| formula | space group | case | theory | remark | result | experiment |
|---|---|---|---|---|---|---|
| V (vanadium metal) | Im-3m | - | MACE-MPA-0 (machine-learned potential) | - | isotropic shear modulus μ (Hill approximation) 20.27 GPa; VRH Young's modulus 58.67 GPa; elastic stiffness constant C$_{11}$ 270.5 GPa; elastic stiffness constant C$_{12}$ 142.4 GPa; elastic stiffness constant C$_{44}$ 6.92 GPa | shear modulus 46.7 GPa (A2), Young's modulus 130 GPa (bcc), C11 229 GPa (single crystal, 300 K), C12 119 GPa (single crystal, 300 K), C44 43.76 GPa (single crystal, 300 K, adiabatic) |
| La$_2$S$_2$Te | P-3m1 | lattice parameters set to Nd$_2$S$_2$Te values | DFT-PBE | - | calculated E$_g$ (direct) 2.156 eV | - |
| ordered InAs$_{0.2}$Sb$_{0.8}$ | R3m | - | PW91 | - | E$_{form}$ -0.15 eV atom⁻¹ | - |
| NbLi$_2$SbO$_6$ | R3 | - | DFT-PBE | doubtful | m$_h$* (harmonic average over directions) 2.134 mₑ | - |
| MgGeN2 | R3m | - | DFT-PBEsol | - | elastic stiffness constant C$_{33}$ 304.7 GPa; elastic stiffness constant C$_{44}$ 52.25 GPa; Voigt-Reuss-Hill Poisson ratio ν$_{VRH}$ 0.285; aggregate compressional wave velocity V$_P$ 7.330 km/s; polycrystalline transverse sound velocity 4.021 km/s; Θ$_D$ (elastic) 583.5 K | - |
| Sr$_6$N$_2$BiP | Fm-3m | - | PBEsol+D3(BJ) | - | atomic volume 25.5 Å^3/atom | - |
| LiH$_2$N | P4$_2$/ncm | - | DFT-PBE | - | average electron effective mass 0.53 mₑ | - |
| GaMo$_6$As | Pm-3 | - | DFT-PBE | - | E$_{form}$ -0.11 eV atom⁻¹ | - |
| CoAg2Cu | Ama2 | -1% uniaxial strain along [010] | SevenNet-l3i5 (machine-learned potential) | - | ΔE vs. the undeformed cell 0.309 meV/atom; uniaxial stress σ (positive in tension) -0.653 GPa | - |
| PbSi$_5$Ge$_6$ | P3m1 | [0001] axis strained by +2%, remaining dimensions unchanged | AM05 | - | density of electronic states g(E) within roughly 0.4 eV on either side of the Fermi level 0.132 states/eV per atom; ΔE vs. the undeformed cell 2.932 meV/atom; uniaxial stress σ (positive in tension) 2.083 GPa | - |
| MgPbTe4Zn2 | No. 115 | - | DFT-r2SCAN | - | atomic volume 34.0 Å^3/atom | - |
| Cu$_5$AuI$_6$ | P3m1 | - | DFT (LDA) | - | E$_{form}$ -0.27 eV atom⁻¹ | - |
| Ni$_3$Pt$_3$FeTi | P-4m2 | lattice parameters set to CoFePt$_3$Ni$_3$ values | DFT-PBE | - | calculated bandgap energy 0.00 eV | - |
| Ge | Ia-3 | at 2 GPa | GFN1-xTB (tight binding) | without LO-TO splitting | highest-frequency Γ mode without LO–TO splitting 230 cm⁻¹ | Ge (diamond cubic, Fd-3m) at ambient pressure: highest zone-centre phonon 300.5 cm⁻¹ (300 K, micro-Raman spectroscopy) |
| Hf2CSi | R-3m | - | LAK | - | atomic volume 15.7 Å^3/atom | - |
| ScTaO$_4$ (scandium orthotantalate) | P2$_1$ | lattice parameters set to YTaO$_4$ values | DFT-HSE06 | - | calculated bandgap energy 4.80 eV | - |